DFT results

| formula | symmetry | system | method | calculated E_g (direct) [eV] | experiment |
|---|---|---|---|---|---|
| Bi₂ZnB₂O₇ (bismuth zinc oxyborate) | #32 | - | DFT-r2SCAN | 3.15 | - |
| Br₂Hg₃Se₂ | #12 | r2SCAN+rVV10 optimized structure | DFT-HSE06 | 2.44 | band gap = 2.22 eV (direct) |
| dolerophanite (copper(II) oxysulfate) | - | - | HSE06+D3 | 3.54 | - |
| wurtzite cadmium monosulfide | #186 | r2SCAN+rVV10 optimized structure | an optimally tuned hybrid with spin-orbit coupling | 2.73 | band gap = 2.4 eV (bulk) |
| Cs2ZnSn3Se8 | P212121 | - | LAK | 1.74 | band gap = 2.12 eV (orthorhombic) |
| CaO (burnt lime) | - | geometry optimized with r2SCAN | G0W0 from PBE | 6.64 | smallest direct gap = 6.88 eV (NaCl type, single crystal, 2 K, direct gap at X point) |
| CaTaO₂N (calcium tantalum oxynitride) | #26 | - | r2SCANh | 2.73 | CaTaO2N (Pnma): optical gap = 2.48 eV (powder, 298 K, approximate absorption onset, UV-Vis reflectance) |
| B₅CdK₃O₁₀ | #14 | - | revPBE+D3 | 4.09 | - |
| pyrochlore yttrium dititanate | - | geometry optimized with r2SCAN | HSE06 with spin-orbit coupling | 4.50 | - |
| Ag₈GeS₆ | #33 | geometry optimized with r2SCAN | PBE0 | 2.20 | band gap = 1.4 eV (single crystal) |
| HgSO₄ (mercury(II) sulfate) | #31 | - | LAK | 2.34 | - |
| Cu₃KS₂ | #12 | geometry optimized with r2SCAN | HISS | 2.10 | band gap = 1.46 eV (powder, UV-vis absorption) |